Computed values

Within MACE-MPA-0 (machine-learned potential), Al3Ga2As3Sb2 (R3m) is found to have a bulk elastic modulus of 59 GPa.

In the lab, ZrO2 (P42/nmc) shows a volume of 11.13 Å³/atom (diffraction). ZrO2 (P42/nmc) was studied in MACE-MPA-0 (machine-learned potential), where its average volume per atom equals 11.8 Å^3/atom.

Within PBE, the Fe3PtPd2 (110) surface (P4/mmm) (3.8-Å-thick slab) is found to have an electron work function of 4.73 eV.

the Na6SbBi (11-20) surface (P-6m2) (10.7-Å-thick slab) was studied in PBEsol, where its mean nearest-neighbour distance equals 3.084 Å, its slab thickness between the outermost nuclei equals 8.516 Å and its closest atom–atom distance equals 2.962 Å.

A 2D sheet of CaCdCl4 (C2/m) (2 ML) was studied in PBE+D3, where its electron affinity χ equals 3.88 eV.

Within PBE, the neutral Si vacancy (next to 4 Ge) in GeSi2 (I-4m2) (periodic cell with 30 atoms) is found to have a mean radial shift ⟨Δr⟩ of the defect's first neighbours (negative if inward) of -0.288 Å and a maximum host-atom displacement of 0.320 Å.

Within r2SCAN, Zr4Ge3Sn (P3m1) (with +2.4% equibiaxial strain parallel to (0001) in the ordered crystal's frame) is found to have a density of states N(E) averaged over approximately E_F ± 0.4 eV of 0.662 states/eV per atom.

Within PBEsol, the (100) surface of RuCoSi2 (P21) (9.1 Å film) is found to have a mean nearest-neighbour distance of 2.301 Å, a slab thickness between the outermost nuclei of 7.937 Å and a closest atom–atom distance of 2.283 Å.

Within r²SCAN+D3(BJ), neutral antisite Sb on the Cd sublattice in a sheet of Cd2SbPS6 (30-atom supercell, elemental reference states) (remark: doubtful: it includes the strain energy of another functional's geometry) is found to have a formation energy of 2.19 eV.

the GaAlP2 (11-20) surface (P3m1) (9.6-Å-thick slab) was studied in HSE06@PBE, where its electron affinity χ equals 3.73 eV.

Sc3AlIn2N6 (Cm) was studied in HSE06, where its computed bandgap equals 1.79 eV.

As measured, HfMn2 (P63/mmc) has a volume of 14.79 Å³/atom (diffraction). Within PBEsol, HfMn2 (P63/mmc) is found to have an average volume per atom of 13.5 Å^3/atom.

The neutral Ti vacancy (site 1 of 2) in ZrTi4N5 (C2/m) (30-atom supercell, elemental reference states) was studied in r2SCAN, where its formation energy equals 2.75 eV.

Within LDA, NiClBr (R3m) is found to have an average volume per atom of 19.9 Å^3/atom.

In4TeSSe2 (Cm) was studied in PBEsol+D3 (remark: doubtful: it includes the strain energy of another functional's geometry), where its ΔH_mix relative to In2TeSe (Cm) and In2SSe (Cm) equals 10.71 meV atom⁻¹.

Pt2GeSi (Pmc21) was studied in PBEsol, where its E_f equals -0.61 eV per atom.

The neutral Sb vacancy (site 1 of 2) in Al6PAs3Sb2 (Pmm2) (periodic cell with 24 atoms) was studied in LDA (remark: doubtful: the moment doesn't fit the electron count, so bands are partly filled on this k-mesh), where its total magnetization of the cell equals 0.826 μB and its maximum spin magnetic moment on a single atom equals 0.038 μB.

Neutral antisite Al on the Co sublattice in CoRuAl2 (Fm-3m) (periodic cell with 32 atoms) was studied in PBE, where its density of states N(E) averaged over approximately E_F ± 0.4 eV equals 0.340 states/eV per atom.

Bi replacing Nb in NbWSe3Te (P3m1) (1 out of 4) was studied in r²SCAN+D3(BJ), where its a-axis lattice constant equals 3.510 Å, its cell parameter along the c axis equals 13.15 Å, its average nearest-neighbor distance at the 6-coordinate dopant site equals 2.809 Å and its change in average atomic volume equals 4.476 %.

Within vdW-DF-cx, CuO (P42/mmc) is found to have a computed bandgap of 0.00 eV.

the LiNbO3-type LiTaO3 (11-20) surface (7.8-Å-thick slab) was studied in WC, where its electron affinity χ equals 3.83 eV.

the YIrC2 (110) surface (Amm2) (8.5-Å-thick slab) was studied in PBE, where its E_surf equals 1.22 J/m².

Within PBE+D3(BJ), the neutral N vacancy (next to 3 Ge) in Ge3Si3N8 (P-6) (28-atom supercell, elemental reference states) (remark: doubtful: it includes the strain energy of another functional's geometry) is found to have a formation energy of 2.85 eV.

Bi substituting for Se (site 4 of 4) in Hf3Ta2S6Se4 (P3m1) (1 in 12) was studied in PBE+D3(BJ), where its density of states N(E) averaged over approximately E_F ± 0.4 eV equals 0.370 states/eV per atom.

Within LAK, the neutral Pt vacancy (4-fold site) in ScTaPt2Ga2 (Pmc21) (24-atom supercell, elemental reference states) (remark: doubtful: it includes the strain energy of another functional's geometry) is found to have a formation energy of 1.78 eV.

As measured, ScCuSi (P-62m) has a = 6.426, c = 3.922 Å (Fe2P type, X-ray powder diffraction) and a density of 4.85 g/cm³ (Fe2P type, X-ray density, X-ray powder diffraction). Within PBEsol, ScCuSi (P-62m) is found to have an a-axis lattice constant of 6.327 Å, a cell parameter along the c axis of 3.911 Å, a D_calc of 5.019 g/cm3, a mean nearest-neighbour distance of 2.541 Å and a closest atom–atom distance of 2.450 Å.

Within PBE, the TaW (010) surface (Cmmm) (6.9-Å-thick slab) is found to have a computed bandgap of 0.00 eV.

Neutral antisite Mg on the Zn sublattice in MgCd2ZnSe4 (I-4) (32-atom supercell, elemental reference states) was studied in MACE-MPA-0 (machine-learned potential), where its formation energy equals -1.08 eV.

Cs2LiGaH6 (P-3m1) was studied in LDA, where its average volume per atom equals 14.6 Å^3/atom.

Within r2SCAN, Re substituting for Ta in Hf3TaSe7Te (P3m1) (1 in 4) is found to have a density of states N(E) averaged over approximately E_F ± 0.4 eV of 0.151 states/eV per atom.

Within revTPSS, Mg replacing Sn in Si2GeSn (P-4m2) (biaxial ε_∥ = +2% on (001), 25% Mg) (remark: doubtful) is found to have a total magnetization of the cell of 0.106 μB and a maximum spin magnetic moment on a single atom of 0.008 μB.

A 2D sheet of BiSbTe3 (R3m) (3 ML) was studied in LDA, where its m_e* equals 0.08 m₀.